Simulation summary

We ran r2SCAN meta-GGA on CaY7Si3O16(AsO4) (space group No. 1) and found that its bulk modulus is 92 GPa.

We ran r2SCAN+U on tungstia (WO3) (space group No. 227) and found that its bulk modulus is 138 GPa. As measured, WO3 (P21/c) has a bulk modulus of 27 GPa.

When BaCa4Pt2In (space group I4/mcm) is calculated with r2SCAN meta-GGA, the bulk modulus is 38 GPa.

When Li3AlGeO5 (space group No. 33) is calculated with r2SCAN meta-GGA, the bulk modulus is 85 GPa.

When CsBa11Th4Au24Zn8 (space group No. 183) is calculated with r2SCAN meta-GGA, the bulk modulus is 53 GPa.

We ran r2SCAN+rVV10 on Mg3SiTe (space group No. 166) and found that its bulk modulus is 32 GPa.

We ran r2SCAN meta-GGA on TaNi (space group Cmcm) and found that its bulk modulus is 231 GPa.

We ran r2SCAN meta-GGA on Ag9Au17Bi (space group Imm2) and found that its bulk modulus is 128 GPa.

When Li9Hf27N32 (space group No. 166) is calculated with r2SCAN meta-GGA, the bulk modulus is 218 GPa.

We ran r2SCAN+U on Al3VO6 (space group No. 1) and found that its bulk modulus is 244 GPa.

When PdIrO4 (space group No. 10) is calculated with r2SCAN meta-GGA, the bulk modulus is 199 GPa.

When hexagonal Mn3Sn (space group No. 194) is calculated with r2SCAN meta-GGA, the bulk modulus is 76 GPa. In the lab, it shows a bulk modulus of 64.5 GPa (hexagonal kagome, antiferromagnetic, single crystal, 300 K, resonant ultrasound spectroscopy).

When Ta4Ni2Pt3 (space group No. 139) is calculated with r2SCAN meta-GGA, the bulk modulus is 246 GPa.

When Ca2PbBiMn5AlO16 (space group Pm) is calculated with r2SCAN+U+rVV10, the bulk modulus is 112 GPa.

When Zn2Al3Sb3Te2 (space group No. 36) is calculated with r2SCAN+rVV10, the bulk modulus is 54 GPa.

We ran r2SCAN+rVV10 on BaCu2O4 (space group No. 12) and found that its bulk modulus is 63 GPa.

We ran r2SCAN meta-GGA on SrLa9Al2N8 (space group No. 99) and found that its bulk modulus is 86 GPa.

When Sc8Pt24B (space group No. 186) is calculated with r2SCAN meta-GGA, the bulk modulus is 214 GPa.

We ran r2SCAN+rVV10 on HgCd2S3 (space group No. 9) and found that its bulk modulus is 63 GPa.

We ran r2SCAN+rVV10 on AgTiP2S6 (space group No. 5) and found that its bulk modulus is 30 GPa.

We ran r2SCAN meta-GGA on CaLa4CeNb6O24 (space group No. 2) and found that its bulk modulus is 96 GPa.

When PdO2 (space group Pa-3) is calculated with r2SCAN meta-GGA, the bulk modulus is 242 GPa.

When Y4Hf5N10 (space group No. 12) is calculated with r2SCAN meta-GGA, the bulk modulus is 195 GPa.

When SrThSc2PtGeN (space group P4/nmm) is calculated with r2SCAN meta-GGA, the bulk modulus is 82 GPa.

We ran r2SCAN meta-GGA on NaTa7Nb2C9 (space group No. 123) and found that its bulk modulus is 207 GPa.

When ScIrMo2O8 (space group No. 12) is calculated with r2SCAN+U, the bulk modulus is 244 GPa.

When CoAs2O6 (space group No. 162) is calculated with r2SCAN+U, the bulk modulus is 169 GPa.

When La4CuGaAs2F2 (space group No. 194) is calculated with DFT (PBEsol), the bulk modulus is 76 GPa.

When RbNdF4 (space group R-3m) is calculated with r2SCAN+U, the bulk modulus is 49 GPa.

When KSr4P2I3 (space group No. 166) is calculated with r2SCAN meta-GGA, the bulk modulus is 27 GPa.

We ran r2SCAN meta-GGA on Ta3AlSi5 (space group No. 5) and found that its bulk modulus is 188 GPa.

When AlAsI4Br2 (space group No. 2) is calculated with r2SCAN+rVV10, the bulk modulus is 11 GPa.